First-principles data

Task: estimate the DFT (r2SCAN) result for LiCdF3 [R3c].
Answer: theoretical density 5.09 g cm⁻³, signed distance to the hull of all other phases (positive above) 46 meV/atom and cohesive energy per atom 3.78 eV per atom

Q: What does r2SCAN+rVV10 give for trigonal ordered K0.5Na0.5LiCO3 [P-3]?
A: The theoretical density is 2.23 g cm⁻³, the signed distance to the hull of all other phases (positive above) is 36 meV/atom and the cohesive energy per atom is 5.12 eV per atom.

Task: estimate the hybrid DFT (HSE06) result for Ho2Ge2O7 pyrochlore (remark: 4f levels left out).
Answer: theoretical bandgap 5.27 eV

Task: estimate the DFT (r2SCAN) result for trigonal K6HCl3 [P3m1].
Answer: smallest eigenvalue of the plasma frequency tensor 0.00 eV, solar absorptance αs (flat surface) 55 %, localized surface plasmon resonance quality factor −ε1/ε2 at 633 nm 8.14, R at 633 nm 37 % and polarised reflectance contrast ΔR at 633 nm 93 points

Q: What does Boltzmann transport at a constant relaxation time (r2SCAN's bands fitted to HSE06's, with spin-orbit coupling) give for rhombohedral In3AsTe3 [R3m] (temperature: 300, bands: hse06, doping: 19)?
A: The Seebeck coefficient at 300 K and a hole concentration of 10¹⁹ cm⁻³ in the constant relaxation time approximation is 339 μV/K, the conductivity mass of holes (p = 10¹⁹ cm⁻³, T = 300 K) is 0.84 m_e, the Nv*K* (p-type, 10¹⁹ cm⁻³, 300 K) is 2.1, the p-type PF_max (300 K, τ = 10 fs) is 8.3 μW/(cm K²), the p-type PF_max (best axis, 300 K, τ = 10 fs) is 9.3 μW/(cm K²) and the thermoelectric power factor (PF) anisotropy ratio, best/worst axis, with hole doping optimised for the best axis (T = 300 K) is 1.2.

Q: What does PBEsol, quasi-harmonic to first order give for orthorhombic SnZr2Sc [Cmcm]?
A: The average linear thermal expansion coefficient at 300 K (PBEsol) is 9.7 ppm/°C, the average linear thermal expansion coefficient from 300 to 1000 K calculated with PBEsol is 10.2 ppm/°C, the PBEsol Grüneisen parameter γ at 300 K is 1.46 and the (∂P/∂T)_V at 300 K from PBEsol is 2.76 MPa/K.

Q: What does r2SCAN+rVV10 give for BaSnP2Se6 [P21]?
A: The piezoelectric coefficient e33 along the direction of its maximum is 0.61 C/m², the maximum longitudinal piezoelectric strain coefficient is 17.6 pC/N, the maximum longitudinal piezoelectric voltage coefficient is 108.3 mV m/N, the maximum shear-mode piezoelectric charge coefficient is 27.4 pC/N, the hydrostatic charge constant (dh) is 21.3 pC/N and the maximum thickness-mode coupling k_t² for longitudinal bulk acoustic waves is 6.4 %.

Q: What does DFT (r2SCAN) give for LiSn2 [I41/amd]?
A: The spectral width of the hyperbolic region is 0.00 eV, the CIELAB chroma C*ab is 3, the lightness in CIE L*a*b* colour space is 91, the CIELAB a* is 0.00, the colour coordinate b* is 3 and the smallest eigenvalue of the plasma frequency tensor is 5.53 eV.

Task: estimate the hybrid DFT (HSE06) result for monoclinic RaTeI [C2/m].
Answer: theoretical minimum vertical gap between the valence and conduction bands 1.63 eV

Task: estimate the PBEsol, at 300 K with vibrations result for orthorhombic Hg3IrTm4 [Cmmm].
Answer: V(300 K) from PBEsol including phonons 22.43 Å^3/atom

Task: estimate the r2SCAN+rVV10 result for tetragonal PbSrI [P4/nmm].
Answer: formation enthalpy -1.18 eV per atom

Q: What does r2SCAN, of the electrons alone, at long wavelengths give for SrClF [P-62m]?
A: The refractive index n is 1.671 and the linear birefringence is 0.000.
In the lab, SrClF (P4/nmm) shows a refractive index of 1.644 (at 589 nm, in the basal plane, grain immersion in white light).